Calculated properties

With PET-OMat-S (machine-learned potential), we obtain for Ti2Sb2TeSe (Imm2) a compression modulus of 69 GPa. Calculations on Mn4AuAl5 (P4/mmm) with PET-OMat-S (machine-learned potential) (remark: without LO-TO splitting) yield a highest-frequency Γ mode without LO–TO splitting of 327 cm⁻¹. Calculations on Ni5FeCo4 (P4/mmm) (on the lattice of Mn5FeCo4) with DFT (PBEsol) yield a stiffness matrix element C44 of 126.9 GPa and a largest local magnetic moment (spin contribution) of 2.819 Bohr magnetons. Calculations on CdZn3S4 (P-4m2) with HSE12 yield a computed lowest direct band-gap energy E_dir of 3.352 eV. In the lab, Cd0.25Zn0.75S (alloy, P63mc) shows a band gap of 3.2 eV (film, optical absorption). Calculations on Ba2GaSb2 (Cmc21) with DFT (PBEsol) yield a density of electronic states g(E) within roughly 0.2 eV on either side of the Fermi level of 0.345 states/eV per atom. Calculations on ZrCoZn5 (P4/mmm) (-1.6% biaxial strain in the (001) plane) with DFT (r2SCAN) yield a lattice parameter a of 4.115 angstrom, a c-axis lattice parameter of 6.390 angstrom, a ρ_calc of 7.321 g/cc, a mean NN distance of 2.533 angstrom, a minimum distance from Co to its nearest neighbors of 2.421 angstrom and a largest Co–ligand distance in the first coordination shell of 2.421 angstrom. With PBEsol+DMFT, we obtain for Mn4NiAl5 (P4/mmm) ((100) in-plane biaxial strain of +2%, no out-of-plane cell relaxation) a max. long-lived d moment (PM state) of 2.733 Bohr magnetons and a maximum instantaneous local moment of a d shell of 3.090 Bohr magnetons. With DFT (PBEsol), we obtain for Hf5Mn4Co (P4/mmm) (same cell size and shape as Hf5Ru4Co) a mean NN distance of 2.752 angstrom and an average distance from the Mn site to its first coordination shell of 2.879 angstrom. Calculations on In2Al4P5Sb (P3m1) (+1% equibiaxial strain in (10-10)) with hybrid DFT (HSE06) yield a computed band gap of 0.86 eV. Calculations on sulvanite-type copper tantalum sulfide with revTPSS yield a mean atomic volume of 20.6 Å³/atom. Calculations on Mg2CdZn2Se5 (I-4m2) (under uniaxial strain of +3.6% in the [100] direction) with hybrid DFT (HSE06) yield a c-axis lattice parameter of 28.84 angstrom, a ρ_calc of 4.421 g/cc, a mean NN distance of 2.540 angstrom, a minimum distance from Mg to its nearest neighbors of 2.560 angstrom, a largest Mg–ligand distance in the first coordination shell of 2.584 angstrom and an average strain perpendicular to the loading direction of -1.165 %. Calculations on CoCrRhSe4 (Cm) (magnetic configuration: parallel) with DFT (PBEsol) yield a computed band gap of 0.00 eV.